Simulation summary

GeSbSe (space group Pnna) by HSE06+D3 => calculated VBM–CBM gap 1.46 eV
monoclinic DyCl$_3$ (space group C2/m) by HSE (remark: 4f levels left out) => calculated VBM–CBM gap 5.96 eV
tetragonal Mo$_3$Si (space group P4$_2$/nbc) by r²SCAN => calculated VBM–CBM gap 0.00 eV [experiment: Mo3Si (Pm-3n): band gap = 0 eV (a metal, no gap)]
tetragonal LaCdO (space group P4/nmm) by r²SCAN => calculated VBM–CBM gap 0.00 eV
trigonal CaMn$_2$P$_2$ (space group P-3m1) by HSE => calculated VBM–CBM gap 1.54 eV
pyrochlore La2Hf2O7 (space group Fd-3m) by DD-r2SCANH with spin-orbit coupling => calculated VBM–CBM gap 6.86 eV [experiment: La2Hf2O7 (Fd-3m): band gap = 5.6 eV (film, photoconductivity)]
Pb2In3Br7 (space group Cmc21) by HSE => calculated VBM–CBM gap 2.85 eV
Zn3Al2Te6 (space group R3) by DD-r2SCANH with spin-orbit coupling => calculated VBM–CBM gap 2.58 eV